Formula & Symmetry & Case & Method & Remark & Result & experimental value \\
\hline
Ca4Mn3O3(BO3)3(CO3) & P63 & - & r²SCAN+U & - & net moment 0.46 μB per atom & - \\
Ca2Sb2Te2S3 & P-3m1 & - & HSE06+D3 & - & computed band gap 1.27 eV & - \\
Rb$_{3}$In$_{3}$BiSb$_{2}$ & P4/nmm, no. 129 & - & r²SCAN+rVV10, for the best-conducting or the mean polarisation & - & photon energy at which transitions between bands give an ε2 of 1 for the best-conducting or the mean polarisation 0.40 eV & - \\
Ba3NbO6 & P1 & - & DFT-HSE06 & - & computed band gap 2.39 eV & - \\
MgTi$_{2}$Ta$_{2}$O$_{10}$ & P4$_{2}$/mnm, no. 136 & - & DFT-HSE06 & - & computed band gap 3.88 eV & - \\
InGaN$_{2}$ & Pna2$_{1}$, no. 33 & - & DFT-r2SCAN & - & energy of formation -0.36 eV per atom & - \\
MgBeS$_{2}$ & P4$_{1}$2$_{1}$2, no. 92 & - & DFT-r2SCAN & - & volume 18.8 Å³ per atom & - \\
FeCoNi2 & P4/mmm & (102) surface & DFT-r2SCAN & - & work function 4.86 eV & - \\
K2PdTe & Cmcm & - & r²SCAN+rVV10 & - & density 4.26 g/cm³; energy above competing phases 105 meV/atom; cohesive energy 3.00 eV/atom & - \\
germanium arsenide (GeAs) & Pbam, no. 55 & (110) surface plane & DFT-r2SCAN & - & work function 4.95 eV & - \\
ZnCl2 & Pna21 & - & HSE06+D3 & - & energy of formation -1.35 eV per atom & formation enthalpy = -415.1 kJ/mol (at 298 K) \\
Bi2O2(TeO3) & P1 & carriers: electrons & HSE06 with spin-orbit coupling where it matters, over all directions & - & mean electron mass 0.86 electron masses & - \\
Cu6Ge19O32 & P2/m & (001) surface & DFT-r2SCAN & - & work function 4.67 eV & - \\
Ba6LaY(BO3)6 & R-3 & - & DFT-r2SCAN & - & net moment 0.00 μB per atom & - \\
Co$_{3}$AlO$_{6}$ & Pc, no. 7 & - & DFT-r2SCAN & - & electronic permittivity by r2SCAN 9.18 & - \\
ZnBPO & R3m, no. 160 & - & DFT-r2SCAN & - & net moment 0.00 μB per atom & - \\
Fe$_{2}$BiO & I4$_{1}$/amd, no. 141 & - & DFT-r2SCAN & - & largest atomic moment 2.88 μB; magnetisation 0.00 T; size of the spin polarisation at Fermi level 0.00 %; lead of parallel spins over the best other order -88 meV per magnetic atom & - \\
KIn4(PF6)4Br & I4 & - & r²SCAN+rVV10 & - & energy of formation -2.62 eV per atom & - \\
FeIrSb5Te & C2/m & temperature: 300, grain: 50 & DFT-HSE06 & k-mesh untested & lattice thermal conductivity in its best direction at 300 K by the Boltzmann equation in HSE06 14.68 W/(m K); mean lattice thermal conductivity with one isotope of each element at 300 K by the Boltzmann equation in HSE06 14.14 W/(m K); lattice thermal conductivity along a at 300 K by the Boltzmann equation in HSE06 14.45 W/(m K); lattice thermal conductivity along b at 300 K by the Boltzmann equation in HSE06 13.85 W/(m K); lattice thermal conductivity along c at 300 K by the Boltzmann equation in HSE06 13.46 W/(m K) & - \\
Cd$_{4}$SeS$_{3}$ & P$\bar{4}$3m, no. 215 & carriers: holes, per-atom: 0.1 & DFT-r2SCAN & - & superconducting temperature with 0.1 holes per atom in r2SCAN 0.0 K; superconducting temperature by anisotropic theory with 0.1 holes per atom in r2SCAN 0.0 K; electron-phonon coupling λ with 0.1 holes per atom in r2SCAN 0.17; logarithmic mean energy of the phonons that couple with 0.1 holes per atom in r2SCAN 8.2 meV & - \\
PtSnO$_{4}$ & Pmn2$_{1}$, no. 31 & - & DFT-r2SCAN & - & lattice thermal conductivity in its best direction at 300 K by the Boltzmann equation in r2SCAN 51.68 W/(m K) & - \\
AgTlSiP$_{2}$ & C2/m, no. 12 & - & DFT-r2SCAN & - & volume 24.6 Å³ per atom & - \\
NbMo$_{2}$Al & P4$_{1}$22, no. 91 & - & DFT-r2SCAN & - & ratio of the second-greatest to the greatest of the three principal plasma energies 1; share of sunlight that a flat surface absorbs 38 %; transmittance of daylight through a film 10 nm thick 16 %; plasmonic quality −ε1/ε2 at 633 nm 0.00; reflectance at 633 nm 56 %; contrast of the reflectance between polarisations at 633 nm 1 points & - \\
AuScO$_{2}$ & R$\bar{3}$m, no. 166 & - & DFT-r2SCAN & - & mean linear thermal expansion at 300 K in the full quasi-harmonic approximation by r2SCAN 5.8 10⁻⁶/K; share of the positive part of the expansion at 300 K that modes with a negative Grüneisen parameter cancel, by r2SCAN 12 %; ratio of the lattice thermal conductivity to the linear expansion at 300 K in r2SCAN 3.10 MW/m & - \\
Sc$_{3}$Ir$_{4}$Al & P4/mmm, no. 123 & - & DFT-PBEsol & - & energy of formation -0.98 eV per atom & - \\
ScTi$_{3}$Mo$_{2}$C$_{6}$ & R$\bar{3}$m, no. 166 & - & DFT-r2SCAN & - & density 6.01 g/cm³; energy above competing phases 11 meV/atom; cohesive energy 6.95 eV/atom; states at Fermi level 0.37 per eV per atom & - \\
LaNF & C2/m, no. 12 & - & DFT-r2SCAN & - & computed least direct gap 1.09 eV & - \\
PbMgS2 & R-3m & (10-17) surface & DFT-r2SCAN & - & surface energy 0.39 J/m² & - \\
Li$_{8}$Cu$_{3}$HgGe$_{4}$ & P$\bar{4}$3m, no. 215 & - & r²SCAN+rVV10 & - & energy of formation -0.32 eV per atom & - \\
HfZr$_{6}$TaN$_{8}$ & Fm$\bar{3}$m, no. 225 & - & DFT-PBEsol & - & bulk modulus 283 GPa & - \\
K$_{4}$SnSi$_{7}$As$_{12}$ & C2/c, no. 15 & - & DFT-r2SCAN & - & density 3.63 g/cm³; energy above competing phases 4 meV/atom; cohesive energy 3.42 eV/atom & - \\
Ta$_{2}$W$_{3}$Si$_{10}$ (111) & C2/m, no. 12 & - & DFT-r2SCAN & - & surface energy 2.45 J/m² & - \\